First-principles data

The point defect Mg(Ga) in corundum-type gallia (charge -1, no free-carrier scattering, 1e20 defects/cm³, averaged over directions) was studied in HSE06 (partly with r²SCAN force constants) + T-matrix and Boltzmann transport (remark: the same calculation in r2SCAN missed its lab check on dopants that give free carriers; the defect's scattering is probably a little low), where its LTC at 300 K with a 20 nm boundary MFP equals 5.49 W/m-K, its LTC at 300 K with a 100 nm boundary MFP equals 8.35 W/m-K and its LTC at 300 K with a 1000 nm boundary MFP equals 12.1 W/m-K.

Within rev-vdW-DF2, molybdenum(V) chloride (space group P-1) (remark: has imaginary modes; open d shells are described poorly without a U) is found to have a cell volume per atom of 25.1 A^3/atom. In experiments on MoCl5 (C2/m), the volume is 25.90 Å³/atom (diffraction).

an isolated neutral Cs–Pb atom pair (lowest electronic state found, relative to the separate atoms) was studied in scalar-relativistic r²SCAN (remark: not checked against measurements; lacks spin-orbit coupling, which matters here), where its interaction energy ΔE_int at 2 Å equals 10.07 eV, its interaction energy ΔE_int at 2.2 Å equals 4.783 eV, its interaction energy ΔE_int at 2.4 Å equals 2.057 eV, its interaction energy ΔE_int at 2.6 Å equals 0.550 eV, its interaction energy ΔE_int at 2.8 Å equals -0.549 eV and its interaction energy ΔE_int at 3 Å equals -1.157 eV.

ZnEt2 adsorbed on 4H-SiC(0001), with one H on each top Si atom (coverage 0.64 per nm², intact) was studied in r²SCAN+rVV10, where its shortest nonbonded distance from Zn of the adsorbed species to H of the substrate surface equals 3.02 angstrom.

Within scalar-relativistic PBE0, an isolated neutral H–Pd atom pair (lowest electronic state found, relative to the separate atoms) (remark: not checked against measurements) is found to have an interaction energy ΔE_int at 1.2 Å of -0.915 eV and an interaction energy ΔE_int at 1.3 Å of -1.809 eV.

the gas-phase dissociative ionization e⁻ + WF5(OEt) → WF4(OEt)⁺ + F + 2 e⁻ was studied in r²SCAN-D4//ωB97X-D3(BJ) (remark: not checked against measurements), where its thermodynamic threshold (T = 0 K) equals 12.77 eV.

Within B2GP-PLYP-D3(BJ)//ωB97X-D3(BJ), gaseous Rh(EtCp)(CO) (name: carbonyl(ethylcyclopentadienyl)rhodium) (remark: not checked against measurements; lacks the spin-orbit correction) is found to have an E(neutral) − E(anion) at the anion's equilibrium geometry of 2.11 eV.

Within ωB97M-V//ωB97X-D3(BJ), Br atom loss from gas-phase TiBr₂⁻ to give TiBr⁻ (remark: not checked against measurements; a ground state's spin is unsure) is found to have a ΔE_diss(0 K) of 4.47 eV.

Within harmonic transition-state theory on RPBE//rev-vdW-DF2, the surface reaction CH₃C(CH)O_ads → CH₃C(C)O_ads + H_ads on single-crystal Ni(111) is found to have a decadic logarithm of the forward rate coefficient in s⁻¹ at 200 °C of 7.1, a decadic logarithm of the forward rate coefficient in s⁻¹ at 300 °C of 8.2, a decadic logarithm of the forward rate coefficient in s⁻¹ at 400 °C of 9.0 and a log₁₀(k_−1/s⁻¹), reverse step, per site with θ = 1 for each reacting adsorbate, T = 300 °C of 7.8.

wurtzite-type GaN with antimony substituted on 33.3% of the cation sites (stress-free, one quasi-random Ga32Sb16N48 cell, single domain) was studied in r2SCAN (remark: not checked against measurements), where its piezoelectric constant e31 equals -0.63 C/m², its piezoelectric constant e15 equals 0.16 C/m² and its effective thin-film piezoelectric coefficient e31,f equals -0.30 C/m².

rock salt niobium(IV) carbide (averaged over orientations, single crystal with fully diffuse surfaces) was studied in r²SCAN+SOC + a Boltzmann size-effect model (remark: not checked against measurements; its bulk resistivity comes from a calculation that missed its lab check), where its film resistivity ρ at t = 5 nm, T = 295 K equals 31.6 micro-ohm cm, its film resistivity ρ at t = 10 nm, T = 295 K equals 27.9 micro-ohm cm, its film resistivity ρ at t = 20 nm, T = 295 K equals 26.2 micro-ohm cm and its film resistivity ρ at t = 50 nm, T = 295 K equals 25.2 micro-ohm cm.

Within HISS, V_Ge near the SiO₂/Si₀.₇₅Ge₀.₂₅(001) interface with Si₀.₇₅Ge₀.₂₅ coherently strained to Si (2.1 Å into the Si0.75Ge0.25 from interface 1, at a site bonded to 1 Ge + 3 Si, Fermi level at the VBM of Si0.75Ge0.25, against Ge) (remark: one site in one model; a lower state of another sort isn't counted; not checked against measurements) is found to have an E_f (q = -1) of 3.31 eV.